First-principles data

At the r2SCAN level, NaHgSbSe4 (space group I-4) shows an atomic volume of 33.2 Å^3/atom. At the AM05 level, La2AsTe (space group P4/mmm, tetragonal) (fixed La2AsSe cell) shows an electronic DOS in a window of about ±0.2 eV centered on the Fermi energy of 0.394 states/eV per atom and an average Fermi velocity of 6.655 10⁵ m/s. At the PBEsol level, CdCN2 (space group R-3m) shows a static dielectric constant of 11.7. At the PBEsol level, SrMg2Au (space group Cmcm) (remark: without LO-TO splitting) shows an ω_max(Γ) of 237 1/cm. At the PBE0-1/3 level, SrSnSeO6 (space group P312, trigonal) (remark: without LO-TO splitting) shows an ω_max(Γ) of 734 1/cm. At the LDA level, ordered CsGeBr0.5Cl2.5 (space group Cm, monoclinic) shows a hole effective mass (harmonic mean over directions) of 0.905 m₀. According to rev-vdW-DF2, LaWN3 (space group Pmc21) (remark: doubtful: it includes the strain energy of another functional's geometry) has a ΔHf of -1.17 eV/atom. At the LDA level, MgHg4O5 (space group I4/m) (remark: doubtful: it includes the strain energy of another functional's geometry) shows a ΔHf of -0.93 eV/atom. According to PBEsol, V2Pd8NiRu (space group C2/m, monoclinic) (uniaxially strained by +1.6% along [010]) has an electronic DOS in a window of about ±0.4 eV centered on the Fermi energy of 1.090 states/eV per atom, a strain energy Es of 2.212 meV per atom and a uniaxial stress (tension positive) of 3.144 GPa. According to PBEsol, ordered Mg0.25Cd0.25Zn0.5Se (space group R3m, rhombohedral) has a hole effective mass (harmonic mean over directions) of 0.298 m₀, a Voigt–Reuss–Hill shear modulus of 19.71 GPa, an E_VRH of 52.89 GPa, a C11 of 83.06 GPa and a C12 of 43.00 GPa. At the PBEsol level, aluminum diboride (space group P6/mmm, hexagonal) shows a phonon-limited basal-plane resistivity at 300 K of 3.797 μΩ-cm, a 300 K lattice-scattering resistivity along c of 3.269 μΩ-cm, a λ of 0.425 and an electron MFP at 300 K of 29.10 nm. At the HSE06 level, PdPtAgGa (space group I4/mmm, tetragonal) (-2% (001) biaxial strain) shows a calculated E_gap of 0.00 eV. At the MACE-MPA-0 (machine-learned potential) level, Li2AgPS4 (space group I-42m, tetragonal) shows a ΔHf of -0.69 eV/atom. At the r2SCAN level, ordered Na0.25Li0.75Cl (space group Imm2, orthorhombic) shows a ΔHf of -2.03 eV/atom. At the r2SCAN level, Ca4GeTe5 (space group I4/mmm, tetragonal) shows a density ρ of 4.598 g/cm³, an average nearest-neighbor distance of 3.123 Å, a lattice parameter a of 4.457 Å, a unit-cell edge length c of 31.67 Å and an average nearest-neighbor distance at the 6-coordinate Ge site of 3.124 Å. According to r2SCAN, boron phosphide (space group R-3m, rhombohedral) (remark: without LO-TO splitting) has an ω_max(Γ) of 844 1/cm. In the lab, BP (zinc blende, F-43m) shows a highest zone-centre phonon of 794 cm⁻¹ (300 K, Raman scattering). According to PBEsol, Mg3Cu2In (space group P4/mmm) (+0.75% biaxial strain in the (001) plane) has an electronic DOS in a window of about ±0.2 eV centered on the Fermi energy of 0.301 states/eV per atom. At the GFN1-xTB (tight binding) level, AlIn3NP2As (space group Pm, monoclinic) shows an atomic volume of 22.2 Å^3/atom. According to LDA, hexagonal ZrO (space group P-62m) (-0.8% uniaxial strain along [1-100]) has an electronic DOS in a window of about ±0.2 eV centered on the Fermi energy of 0.051 states/eV per atom. At the PBEsol level, SO2 (space group Ima2) shows an atomic volume of 23.9 Å^3/atom. Experimentally, SO2 (Aea2) has a volume of 18.45 Å³/atom (143 K, diffraction). At the HSE06 level, ZnAlBSe4 (space group I-4, tetragonal) (fixed ZnAlBS4 cell) shows a calculated Eg^dir of 3.491 eV. According to SevenNet-l3i5 (machine-learned potential), NaAgF6 (space group R-3, rhombohedral) has a Voigt–Reuss–Hill shear modulus of 4.71 GPa, an E_VRH of 12.22 GPa, a C11 of 15.05 GPa, a C12 of 2.81 GPa, a C13 of 9.07 GPa and a C33 of 28.01 GPa. At the DD-r2SCANH level, alumina (space group R-3, rhombohedral) shows a calculated E_gap of 10.01 eV. In the lab, Al2O3 (phase not stated) shows a band gap of 8.8 eV. At the PBEsol level, Al5N2As3 (space group I-4m2, tetragonal) (remark: doubtful) shows an average high-frequency dielectric constant of 8.872 and a long-wavelength index of refraction (isotropic average) of 2.979. According to HSE06, Ca2CoPt3 (space group R-3m, rhombohedral) (remark: not the ground state) has a transverse wave speed cT in a polycrystalline solid of 2.215 km/s and a θD from the mean sound velocity of 279.6 K. According to r2SCAN, ordered ZnS0.2Se0.8 (space group R3m, rhombohedral) (-2.4% (11-20) biaxial strain) has a lowest zone-center optical phonon frequency (negative if imaginary) of 38.24 1/cm. At the SevenNet-0+D3(BJ) (machine-learned potential) level, PNO2F6 (space group C2/m, monoclinic) shows a ΔHf of -1.82 eV/atom. According to r2SCAN, hexagonal magnesium boron nitride (+1.6% (10-10) biaxial strain) has an atomic volume of 12.6 Å^3/atom. Experiment gives unstrained Mg3BN3 (P63/mmc) a volume of 12.46 Å³/atom (diffraction). According to EAM (force field), Ti2W3 (space group R-3m, rhombohedral) (+2% (0001) biaxial strain) has an atomic volume of 17.2 Å^3/atom. According to vdW-DF-C09, LaGa2AlSb4 (space group C2/m, monoclinic) has an electronic DOS in a window of about ±0.2 eV centered on the Fermi energy of 0.534 states/eV per atom. At the r2SCAN-L level, MgHgTe2 (space group Pmn21) shows a hole effective mass (harmonic mean over directions) of 0.600 m₀. According to QSGW, KSrP (space group F-43m) has a calculated Eg^dir of 2.856 eV.